rhombohedral Sr₃CuAg₂As₃ (R32), at 6 GPa; r2SCAN+D4; volume: 22.1 Å³/atom
hexagonal Hf₂CSb (P6₃/mmc); SCAN; density of states within about 0.2 eV of the Fermi level: 0.424 states/eV per atom
cubic HgZn₃S₄ (P4̄3m); r2SCAN meta-GGA; energy of formation: -0.79 eV/atom
tetragonal SrMg₆In₂ (P4/mmm); HSE06 hybrid DFT; density of states within about 0.4 eV of the Fermi level: 0.355 states/eV per atom; highest zone-centre vibration of the computed cell: 238.7 cm⁻¹
tetragonal RbK₃Po₂ (P4̄m2); r2SCAN meta-GGA; static permittivity: 5.9
chalcopyrite silver gallium sulfide, +1.5% uniaxial strain along [001]; DFT-LDA (remark: doubtful); static permittivity: 10.3; vs measured: unstrained AgGaS2 (chalcopyrite, I-42d): static permittivity 8.37
trigonal BeZn₃Te₄ (P3m1); DFT (PBEsol); energy of formation: -0.36 eV/atom
tetragonal CsRbK₂OI₂ (I4mm); SevenNet-l3i5 (machine-learned potential); shear modulus (Hill average): 3.63 GPa; Young's modulus (Hill average): 9.92 GPa; elastic constant C11: 23.64 GPa; elastic constant C12: 11.12 GPa; elastic constant C13: 5.93 GPa; elastic constant C33: 19.66 GPa
monoclinic PbZrO₃ (lead zirconate) (P2₁/m), at 12 GPa; r2SCAN meta-GGA; volume: 12.8 Å³/atom; vs measured: PbZrO3 (Pbam) at ambient pressure: volume 14.27 Å³/atom (100 K, diffraction)
cubic TiIr₄Pt (F4̄3m); r2SCAN meta-GGA; volume: 15.6 Å³/atom
AlO (Imm2); DFT (PBEsol); static permittivity: 7.2
orthorhombic TiHf₂NbC₄ (Pmm2); MACE-MPA-0 (machine-learned potential); lowest optical phonon at the zone centre (negative if imaginary): 133.7 cm⁻¹
cubic Ba₂AlTaO₆ (barium aluminum tantalate) (Fm3̄m), at 5 GPa; r2SCAN meta-GGA (remark: without LO-TO splitting); top optical phonon: 813 cm-1
CdZn4Se4Te (Imm2); DFT (PBEsol); shear modulus (Hill average): 23.83 GPa; Young's modulus (Hill average): 63.00 GPa; Poisson's ratio (Hill average): 0.322; longitudinal speed of sound in a polycrystal: 4.044 km/s; transverse speed of sound in a polycrystal: 2.073 km/s
rhombohedral K₅NCl₂ (R3̄m); DFT (PBEsol); density of states within about 0.2 eV of the Fermi level: 0.478 states/eV per atom; shear modulus (Hill average): 7.33 GPa; Young's modulus (Hill average): 18.91 GPa; elastic constant C11: 26.12 GPa; elastic constant C12: 12.89 GPa; elastic constant C13: 10.86 GPa
ZrVI6 (P-31m), at 4 GPa; r2SCAN+D3(BJ) (remark: not the ground state); lattice constant a: 6.742 Å; lattice constant c: 6.482 Å; density: 5.881 g/cm³; mean distance to the nearest neighbour: 2.785 Å; shortest distance from Zr to its first shell of neighbours: 2.824 Å; longest distance from Zr to its first shell of neighbours: 2.824 Å
trigonal Zn₃S₂Te (P3m1), -0.5% biaxial strain in the (0001) plane; Stillinger-Weber (force field); energy relative to the unstrained cell: 0.772 meV/atom; mean in-plane stress, positive in tension: -1.090 GPa
trigonal Ga₃AsSb₂ (P3̄m1), on the lattice of In3AsSb2; r2SCAN meta-GGA; density of states within about 0.2 eV of the Fermi level: 0.580 states/eV per atom
Zn2CdHgS3Se (Pm), +2.4% biaxial strain in the (001) plane, other dimensions held; r2SCAN meta-GGA; energy relative to the unstrained cell: 11.63 meV/atom; mean in-plane stress, positive in tension: 3.175 GPa
monoclinic La₃ScSe₄O₄ (C2); MACE-MPA-0 (machine-learned potential); volume: 19.7 Å³/atom
orthorhombic Ag₄Al₃ (Immm); DFT (PBEsol); density of states within about 0.4 eV of the Fermi level: 0.258 states/eV per atom
rhombohedral Li₃MoO₃F₃ (R3), +2% biaxial strain in the (0001) plane, other dimensions held; PBEsol+DMFT; calculated band gap: 4.67 eV
zinc-blende boron phosphide (F4̄3m); r2SCAN+D3(BJ)-ATM; static permittivity: 8.8; vs measured: static permittivity 11 (cubic, 298 K)
orthorhombic HfTiW₆ (Cmmm); DFT (PBEsol); density of states within about 0.2 eV of the Fermi level: 0.894 states/eV per atom; shear modulus (Hill average): 82.02 GPa; Young's modulus (Hill average): 222.5 GPa; Poisson's ratio (Hill average): 0.356; longitudinal speed of sound in a polycrystal: 4.623 km/s; transverse speed of sound in a polycrystal: 2.183 km/s